First-principles data

* CrRu3 [Pm-3m, cubic], uniaxially strained by +2.4% along [001]: DFT (LDA) N(E) within ~0.2 eV of E_F 1.106 states/eV per atom, avg. Fermi velocity v_F 4.244 10⁵ m/s
* Ti2V2C3N [R-3m, rhombohedral]: DFT (r2SCAN) N(E) within ~0.2 eV of E_F 0.443 states/eV per atom, Hill-averaged shear modulus G_H 213.9 GPa, VRH Young's modulus 518.4 GPa, C11 580.5 GPa, C12 140.7 GPa, C13 174.4 GPa [lab value: Ti2V2C3N (alloy, Fm-3m): Young's modulus 450 GPa (sound velocity)]
* NiAuAl4 [P3m1, trigonal], cell parameters taken from NiCuAl4: SCAN (remark: doubtful) N(E) within ~0.2 eV of E_F 0.282 states/eV per atom
* Fe5Co2Ni [R3m, rhombohedral], biaxially strained by +2.4% in the (0001) plane: DFT (r2SCAN) N(E) within ~0.2 eV of E_F 0.680 states/eV per atom, DOS spin polarization near E_F -58.62 %, max. atomic spin moment m_s 3.050 μ_B, E_strain 15.80 meV/atom, average in-plane normal stress (+ tensile, − compressive) 8.954 GPa
* Ta4Pt5 [I4/mmm, tetragonal], cell parameters taken from Ta4Co5: DFT (r2SCAN) N(E) within ~0.2 eV of E_F 0.727 states/eV per atom
* UAsS [I4/mmm, tetragonal]: hybrid DFT (HSE06) N(E) within ~0.2 eV of E_F 0.418 states/eV per atom, DOS spin polarization near E_F 73.08 %, max. atomic spin moment m_s 2.305 μ_B [lab value: UAsS (P4/nmm): ordered moment 1.24 μB (for U, by neutron scattering)]
* Hf4C2AsSe [P-6m2, hexagonal]: v2-sregTM N(E) within ~0.2 eV of E_F 0.323 states/eV per atom
* Hf3RuRh2 [P4/mmm, tetragonal], 12 GPa: mBEEF N(E) within ~0.2 eV of E_F 0.677 states/eV per atom